DFT results

Task: estimate the SevenNet-l3i5 (machine-learned potential) result for PdPtTe4 [C2/m, #12].
Answer: atomic volume 25.7 Å^3/atom

Task: estimate the PBEsol result for Sc3AlO6 [R3, #146].
Answer: atomic volume 10.7 Å^3/atom

Experimentally, AgInO2 (R-3m) has a volume of 14.63 Å³/atom (diffraction).
Q: What does r2SCAN+rVV10 give for 3R-silver indium oxide?
A: The atomic volume is 14.6 Å^3/atom.

Q: What does PBEsol give for Ti3Sn2Sb2 [C2/m, #12]?
A: The atomic volume is 21.9 Å^3/atom.

Task: estimate the PBE+D3(BJ) result for Bi2O2BrCl [Imma, #74].
Answer: atomic volume 19.9 Å^3/atom

Q: What does BLYP give for SrCaHgSn [I-4m2]?
A: The atomic volume is 32.5 Å^3/atom.

Q: What does PET-OMat-S (machine-learned potential) give for LiAgSnSb2 [P-4m2, #115]?
A: The atomic volume is 28.4 Å^3/atom.

Task: estimate the PBE result for Ta4NbWC2N4 [Imm2, #44].
Answer: atomic volume 11.6 Å^3/atom

Task: estimate the PBE result for Bi3SbPO4Cl [Cm, #8].
Answer: atomic volume 19.2 Å^3/atom

Task: estimate the MACE-MPA-0 (machine-learned potential) result for Fe2Co5 [C2/m, #12].
Answer: atomic volume 11.3 Å^3/atom

Q: What does PBE give for Li2MgBi [P4/mmm, #123]?
A: The atomic volume is 21.3 Å^3/atom.

Task: estimate the PBEsol result for BST50 (BaSrTi2O6) [Fm-3m, #225].
Answer: atomic volume 12.2 Å^3/atom

Q: What does PET-OMat-S (machine-learned potential) give for CrGeTe2 [P-3m1, #164]?
A: The atomic volume is 25.8 Å^3/atom.

Task: estimate the CHGNet 0.3.0 (machine-learned potential) result for InGaN2 [Pmn2_1, #31].
Answer: atomic volume 13.7 Å^3/atom

Q: What does PBEsol give for HfTaC2 [R-3m]?
A: The atomic volume is 11.5 Å^3/atom.

Measurements on SnF2 (P212121) find a volume of 18.11 Å³/atom (diffraction).
Q: What does PET-MAD-S 1.6 (machine-learned potential) give for γ-stannous fluoride [P4_12_12, #92]?
A: The atomic volume is 18.0 Å^3/atom.

Task: estimate the r2SCAN+D3(BJ) result for PbHgTe2 [R3m, #160].
Answer: atomic volume 38.3 Å^3/atom

Task: estimate the rVV10 result for β-InSe [P63/mmc].
Answer: atomic volume 30.9 Å^3/atom

Q: What does SevenNet-l3i5 (machine-learned potential) give for In2Al3As5 [I-4m2, #119]?
A: The atomic volume is 26.0 Å^3/atom.

Task: estimate the LDA result for CdSn3O4 [Amm2, #38].
Answer: atomic volume 16.4 Å^3/atom

When CuPd (Pm-3m) is measured, the volume is 13.34 Å³/atom (diffraction).
Task: estimate the PBEsol result for B2 CuPd [Pm-3m, #221].
Answer: atomic volume 13.1 Å^3/atom

Experimentally, SiO2 (P3221) has a volume of 12.56 Å³/atom (diffraction).
Q: What does non-SCC DFTB (tight binding) give for low quartz (silica)?
A: The atomic volume is 12.3 Å^3/atom.

Task: estimate the PBE result for PtPd2 [I4/mmm, #139].
Answer: atomic volume 15.4 Å^3/atom

Q: What does PBE give for zinc silicon nitride (ZnSiN2) [R3m, #160]?
A: The atomic volume is 10.8 Å^3/atom.

Measurements on CdTiO3 (Pna21) find a volume of 11.03 Å³/atom (diffraction).
Task: estimate the PBEsol result for cadmium titanate (CdTiO3) [R3c, #161].
Answer: atomic volume 11.2 Å^3/atom

Task: estimate the PBE result for TaCo2Ag [P4/mmm, #123].
Answer: atomic volume 13.7 Å^3/atom

Task: estimate the Stillinger-Weber (force field) result for Hg3SSeTe [P3m1, #156].
Answer: atomic volume 28.7 Å^3/atom

Task: estimate the MACE-MPA-0 (machine-learned potential) result for In2Al3P5 [Imm2, #44].
Answer: atomic volume 22.9 Å^3/atom

Q: What does MACE-MPA-0 (machine-learned potential) give for AgGaSeS [I2_12_12_1, #24]?
A: The atomic volume is 23.9 Å^3/atom.

Task: estimate the r2SCAN result for Zn2TeSe [P-4m2, #115].
Answer: atomic volume 25.6 Å^3/atom

Q: What does PBE+D3(BJ) give for Bi2Sb2S3Se3 [Cm]?
A: The atomic volume is 25.4 Å^3/atom.

Q: What does r2SCAN+D3(BJ)-ATM give for Mg2Cd2HgTe5 [C2]?
A: The atomic volume is 34.2 Å^3/atom.